Li2CoW2O8 (P-1): theory against experiment

Band gap. Calculations give 4.04 eV with HSE, 3.29 eV with r2SCAN+U, 0.50 eV with GGA-PBE and 1.59 eV with r²SCAN. Experiment gives 2.69 eV (optical gap, powder, UV-visible spectroscopy) and 2.96 eV (optical gap, powder).

Highest zone-center phonon (calculated without LO-TO splitting). Calculations give 909 cm⁻¹ with r2SCAN+U. Measurements give 910 cm⁻¹ (powder, infrared absorption).

Volume. Calculations give 10.7 Å³/atom with GGA-PBE, 10.37 Å³/atom with r²SCAN and 10.45 Å³/atom with r2SCAN+U. Experiment gives 10.49 Å³/atom (diffraction).